Calculated properties

[LDA] Sc₃BSn (Pm3̄m), uniaxial [111] strain of +2%: volume per atom = 19 A^3/atom [expt.: unstrained Sc3BSn (Pm-3m): volume 19.10 Å³/atom (diffraction)]
[PBEsol] alumina (R3̄): formation energy per atom = -3.1 eV/atom [expt.: Al2O3 (α (corundum), R-3c): formation enthalpy -1669.8 kJ/mol, or -3.4612 eV/atom (298 K)]
[PBEsol] AlCuCdNi (F4̄3m): volume per atom = 14 A^3/atom
[PBEsol] cassiterite (tin dioxide), (110)-plane biaxial strain: +0.75%: harmonic mean of the directional hole effective masses = 1.405 mₑ, elastic strain energy = 1.913 meV atom⁻¹, average of the two in-plane principal stresses (tension taken as positive) = 3.665 GPa